First-principles data

AlH3 [R-3c] by PET-OMAD-S (machine-learned potential) → volume per atom 8.0 Å^3/atom; vs observed: AlH3 (Pnnm): volume = 9.52 Å³/atom (293 K, diffraction)
SrIr2 [Fd-3m] by GGA-PBE → electronic density of states near the Fermi level (within about 0.2 eV) 1.077 states/eV per atom
tetragonal Li5HfNAs2 [P4/mmm] by MACE-MPA-0 (machine-learned potential) (remark: without LO-TO splitting) → highest Γ-point phonon frequency 569 cm⁻¹
orthorhombic HGaO2 [Pmn21], on the lattice of HInO2 by GGA-PBEsol (remark: without LO-TO splitting) → highest Γ-point phonon frequency 3119 cm⁻¹
tetragonal SnSi2Ge3 [I-4m2], -1.5% biaxial strain in the (001) plane by PBE0 (remark: doubtful: the step to a band edge, which was taken from another method's bands, may not hold here) → computed bandgap 1.37 eV
hexagonal LaTe2 [P63/mmc] by r2SCAN+D3(BJ) → volume per atom 37.7 Å^3/atom; vs observed: LaTe2 (P4/nmm): volume = 31.74 Å³/atom (diffraction)
tetragonal V2CrO6 [I-42m] by GGA-PBE → net magnetic moment μ 0.44 μB per atom
orthorhombic SnO2 [C2221] by GGA-PBEsol → volume per atom 22.6 Å^3/atom; vs observed: SnO2 (P42/mnm): volume = 11.91 Å³/atom (diffraction)
tetragonal Mg3Ag13 [P4mm] by revPBE+D3(BJ) → electronic density of states near the Fermi level (within about 0.4 eV) 0.261 states/eV per atom
orthorhombic ordered Mg0.25Zn0.75O [Amm2], +1% uniaxial strain along [100] by GGA-PBEsol → electron effective mass 0.21 m0
trigonal VSn3S7Se [P3m1], -1% biaxial strain in the (0001) plane by rev-vdW-DF2 → volume per atom 21.9 Å^3/atom
orthorhombic ordered Sn0.25Ge0.25Si0.5O2 [Immm] by GGA-PBEsol → volume per atom 9.3 Å^3/atom
rhombohedral ordered LuSc0.5In0.5N2 [R3m] by PET-MAD-S 1.6+D3(BJ) (machine-learned potential) → volume per atom 12.4 Å^3/atom
monoclinic TaSi3C2Ge2 [Pm], at 20 GPa by PET-OMAD-S (machine-learned potential) → volume per atom 11.8 Å^3/atom
orthorhombic LiLaCdP2 [Pmmm] by MACE-MPA-0 (machine-learned potential) → K0 62 GPa
chalcopyrite MgSiAs2 [I-42d] by GGA-PBEsol → single-crystal elastic constant C33 68.02 GPa, single-crystal elastic constant C44 40.96 GPa, Hill-averaged Poisson ratio 0.311, longitudinal wave velocity of the polycrystalline aggregate 5.239 km/s, transverse acoustic velocity vT in polycrystalline form 2.743 km/s, Debye temperature from elastic wave velocities 319.4 K